First-principles data

crystal & symmetry & system & functional & remark & result & experiment \\
\hline
tetragonal mercury tin arsenide HgSnAs$_2$ & I$\bar{4}$2d & - & PET-OMat-S (machine-learned potential) & - & lowest ω$_{opt}$(Γ) (< 0 if imaginary) 11.58 cm-1 & - \\
orthorhombic ordered Sr$_{0.5}$Ca$_{0.5}$Mg$_2$GaSn & Amm2 & - & PBEsol & without LO-TO splitting & highest-frequency Γ mode without LO–TO splitting 270 cm-1 & - \\
Cs3RbLi2P2 & Pm & - & PBEsol & - & electron band mass 0.22 m_e & - \\
monoclinic ordered SrZnInAl$_{1.5}$Ga$_{0.5}$ & C2 & - & HSE06 & - & atomic volume 22.8 Å³ per atom & - \\
monoclinic lithium tantalum fluoride LiTaF$_6$ & C2/m & - & PBEsol+U & doubtful & hole effective mass m$_h$* harmonically averaged over directions 3.932 m_e & - \\
triclinic gold indium telluride AuInTe$_2$ & P1 & - & PET-OMAD-S (machine-learned potential) & without LO-TO splitting & highest-frequency Γ mode without LO–TO splitting 183 cm-1 & - \\
orthorhombic TaNb$_5$AsSb$_5$ & Imm2 & - & MACE-MPA-0 (machine-learned potential) & - & ΔE$_f$ -0.17 eV/atom & - \\
ThCr2Si2-type LaCo2P2 & I4/mmm & at 6 GPa & PBEsol & - & atomic volume 14.7 Å³ per atom & - \\
rhombohedral Sn$_3$GeSi$_{10}$ & R3m & - & r2SCAN & doubtful: the gap is so narrow that the bands may be inverted & electron band mass 0.31 m_e & - \\
trigonal BiAgSeS & P3m1 & - & r²SCAN+SOC & - & atomic volume 26.2 Å³ per atom & - \\
Mg2Zn3Se2Te3 & R3m & - & r²SCAN+D4 & - & electron band mass 0.20 m_e & - \\
Ba2N2Br & C2/c & -2.4% uniaxial strain along [100], other dimensions held & HSE06 & - & mean density of states in a window of roughly ±0.2 eV centred on E$_F$ 0.157 states/eV per atom; energy difference ΔE with respect to the unstrained lattice 3.082 meV per atom; tension-positive uniaxial stress -1.658 GPa & - \\
monoclinic Na$_2$Ga$_2$O$_2$SSe & Pm & +2% biaxial strain in the (001) plane, other dimensions held & r2SCAN & - & static ε$_r$ 7.2 & - \\
body-centered cubic Ta & - & -1.2% uniaxial strain along [111] & AM05+SOC & - & atomic volume 17.5 Å³ per atom & unstrained Ta (Im-3m): volume = 18.06 Å³/atom (diffraction) \\
monoclinic intermetallic Pd$_7$Au & C2/m & - & EAM (force field) & - & polycrystalline shear wave velocity 1.840 km s⁻¹; θ$_D$ from elastic constants 250.8 K & - \\
tetragonal ordered In$_{0.5}$Ga$_{0.5}$BN$_2$ & I$\bar{4}$2m & at 3 GPa & PET-OMAD-S (machine-learned potential) & - & atomic volume 9.0 Å³ per atom & - \\
trigonal intermetallic Pt$_3$Pd$_2$ & P$\bar{3}$m1 & on the lattice of Pt3Au2 & HSE06 & without LO-TO splitting & highest-frequency Γ mode without LO–TO splitting 162 cm-1 & - \\
tetragonal tin hafnium oxide Sn$_2$HfO$_4$ & P4$_2$/mbc & on the lattice of Sn2TiO4 & HSE06 & - & theoretical band gap 2.14 eV & - \\
trigonal BaVPO$_6$ & P312 & - & GW (G0W0@r²SCAN) & - & theoretical band gap 3.22 eV & - \\
rhombohedral lithium scandium tin oxide LiScSn$_2$O$_6$ & R3 & +2.4% uniaxial strain along [0001] & HSE06 & - & theoretical direct gap E$_g$,dir 4.330 eV; energy difference ΔE with respect to the unstrained lattice 4.117 meV per atom; tension-positive uniaxial stress 4.825 GPa & - \\
rhombohedral intermetallic BaSrPtZn & R3m & - & vdW-DF-cx & - & mean density of states in a window of roughly ±0.2 eV centred on E$_F$ 0.682 states/eV per atom & - \\
TiRu4Al3 & I4/mmm & - & PBEsol & - & mean density of states in a window of roughly ±0.2 eV centred on E$_F$ 0.748 states/eV per atom; Voigt–Reuss–Hill shear modulus 110.0 GPa; VRH Young's modulus 283.5 GPa; single-crystal elastic constant C11 385.0 GPa; single-crystal elastic constant C12 129.2 GPa; single-crystal elastic constant C13 156.4 GPa & - \\
tetragonal tantalum molybdenum nitride TaMoN & P4/nmm & - & optPBE-vdW & - & atomic volume 12.6 Å³ per atom & volume = 12.34 Å³/atom (diffraction) \\
In4AlPAs4 & Imm2 & - & HSEsol & - & electron band mass 0.06 m_e & - \\
tetragonal intermetallic RhSn$_2$ & I4/mcm & - & PBEsol+DMFT & - & maximum long-time d-shell magnetic moment in the paramagnetic phase 0.049 μB; maximum equal-time d-shell moment 1.151 μB; mass enhancement factor 1.057 & - \\
tetragonal intermetallic Zr$_3$Pd$_2$Zn & P4mm & - & PBEsol & - & lowest ω$_{opt}$(Γ) (< 0 if imaginary) 75.14 cm-1 & - \\
BaMgAl & I4/mmm & -2% uniaxial strain along [110] & PBEsol & - & atomic volume 30.5 Å³ per atom & - \\
monoclinic InGaB$_3$As$_5$ & Cm & - & LDA & doubtful: it includes the strain energy of another functional's geometry & ΔE$_f$ 0.05 eV/atom & - \\
tetragonal intermetallic Mg$_2$La$_2$Pd & I4/mmm & -1.5% biaxial strain in the (001) plane & r²SCAN+SOC & doubtful & energy difference ΔE with respect to the unstrained lattice 2.362 meV per atom & - \\
BeSnPAs & I212121 & - & PET-MAD-S 1.6 (machine-learned potential) & - & K$_0$ 68 GPa & - \\
hexagonal barium palladium copper antimonide Ba$_2$PdCuSb$_2$ & P$\bar{6}$m2 & - & PET-OMAD-S (machine-learned potential) & - & Voigt–Reuss–Hill shear modulus 22.20 GPa; VRH Young's modulus 58.02 GPa; single-crystal elastic constant C11 92.38 GPa; single-crystal elastic constant C12 53.84 GPa; single-crystal elastic constant C13 27.63 GPa; single-crystal elastic constant C33 65.00 GPa & - \\
cubic intermetallic TiHfNbIr & F$\bar{4}$3m & - & PBEsol & - & lowest ω$_{opt}$(Γ) (< 0 if imaginary) 145.7 cm-1; EPC constant λ 0.557; electron mean free path at 300 K 4.105 nm & - \\